When DyPdCu3Au in R3m is calculated with GGA-PBEsol, the total magnetic moment per atom is 0.79 μB/atom. We ran r²SCAN on Sc2MnTeO8 in Cmmm, orthorhombic (antiferromagnetic order between adjacent (001) planes) and found that its total magnetic moment per atom is 0.00 μB/atom. When the Mn-Co-Al compound MnCo5Al4 in P4/mmm, tetragonal (at 5 gigapascals) is calculated with GGA-PBEsol, the total magnetic moment per atom is 0.43 μB/atom. When VMo3S7Se in P3m1, trigonal (in the NbMo3S7Se lattice) is calculated with r2SCAN+D3(BJ), the total magnetic moment per atom is 0.08 μB/atom. We ran GGA-PBEsol on CrAl3 in I4/mmm (+2% uniaxial strain along [001], other dimensions held) (remark: not the ground state) and found that its total magnetic moment per atom is 0.52 μB/atom. Experimentally, GdF3 (Pnma) has a saturation moment per atom of 1.75 μB (powder, 2 K, VSM magnetometry). When GdF3 in P63/m is calculated with HSEsol, the total magnetic moment per atom is 1.75 μB/atom. We ran vdW-DF-cx on the Co-Pd compound Co3Pd2 in P4/mmm, tetragonal (in the Co3Ni2 lattice) and found that its total magnetic moment per atom is 1.10 μB/atom. We ran PBEsol+U+SOC on gadolinium copper sulfide (Gd2Cu2S5) in P4_2/m, tetragonal and found that its total magnetic moment per atom is 1.54 μB/atom.